Calculated properties

According to PBEsol, In₂PAs (112̄0) (R3m) (6.3 Å thick) has an electron affinity χ of 4.61 eV.

At the PBEsol level, BaCaHfZrO₆ (I4̄) (remark: doubtful: the cell and its end members may not have kept one structure) shows an E_mix (ref. BaCaZr₂O₆ and BaCaHf₂O₆, both I4̄2m) of 0.155 meV per atom.

According to HSE06@PBE, wurtzite CdTe (101̄0) (P6₃mc) (12.1 Å thick) has a theoretical electronic band gap of 1.82 eV. In experiments on CdTe (P63mc), the band gap is 1.47 eV (film, UV-Vis absorption).

According to HSE06@PBE, CsGaS₂-mC16 (001) (C2/c) (8.3 Å thick) has an ionization potential (IP) of 6.00 eV.

According to PBE, the (11-20) surface of CoCu (P-6m2) (4.9 Å film) has a N(E) within ~0.2 eV of E_F of 1.025 states/eV per atom, a spin polarisation near the Fermi level of -68.81 % and a maximum local spin moment of 1.879 μ_B.

According to PBEsol, CaPbF₄ (P2₁/m) has a formation energy from the elements of -3.15 eV per atom.

At the PBE level, BaSrCoNiO₅ (Pmmm) shows a mass density of 5.969 g/cm3, an average distance from each atom to its closest neighbor of 2.064 angstrom, a unit-cell parameter a of 3.762 angstrom, a lattice constant b of 5.583 angstrom, a lattice parameter c of 5.598 angstrom and an average distance between Sr and its 10 nearest neighbours of 2.717 angstrom.

According to PBE, a (111)-oriented slab of Ni (approx. thickness 10 Å, Fe instead of the outermost Ni) has an average distance from each atom to its closest neighbor of 2.488 angstrom, a vertical height h between the lowest and highest atoms of 8.204 angstrom and a shortest interatomic distance between a substituted site and the remainder of the film of 2.495 angstrom.